tetragonal lanthanum dicarbide [I4/mmm], pressurized to 4 GPa by SevenNet-0 (machine-learned potential) -> mean atomic volume 16.4 Å³ per atom; vs measured: LaC2 (I4/mmm) at ambient pressure: volume = 16.95 Å³/atom (diffraction)
TiTa₂NbC₄ [R3m] by PET-MAD-S 1.6 (machine-learned potential) (remark: without LO-TO splitting) -> highest phonon wavenumber at q = 0 (without LO–TO splitting) 651 cm^-1
KInClBr [P4mm], -1% biaxial strain in the (100) plane by PBEsol -> mean atomic volume 27.5 Å³ per atom
Mg₃Cd₄SeTe₆ [Cm] by HSE06@PBE -> calculated electronic band gap 2.02 eV
TiMoCu [F4̄3m] by r2SCAN -> ρ 6.397 g cm⁻³, average nearest-neighbor distance ⟨d_NN⟩ 2.595 Å, unit cell dimension a 5.994 Å, mean bond length between the Cu site and its 4 nearest neighbours 2.595 Å
Ge₃As₄ [P4̄3m] by LDA -> mean atomic volume 23.0 Å³ per atom
In3BN4 [P3m1] by HSE06 -> calculated smallest direct gap 1.002 eV
Ag₂BiPO₆ [R3], [0001] axis strained uniaxially by +1.2% by SevenNet-l3i5 (machine-learned potential) -> mean atomic volume 13.4 Å³ per atom
potassium tetrachloropalladate(II) [P4/mmm], (100) biaxial strain, ε = +2.4% by PET-OMAD-S (machine-learned potential) -> mean atomic volume 29.7 Å³ per atom; vs measured: unstrained K2PdCl4 (P4/mmm): volume = 28.77 Å³/atom (diffraction)
InGa₄AlN₆ [Cm] by LDA -> m_h* (harmonic average over directions) 0.509 m_e
HfPt₃S₈ [C2/m] by HSE06 -> calculated electronic band gap 1.42 eV
PtOS [P3m1] by LAK -> calculated electronic band gap 0.91 eV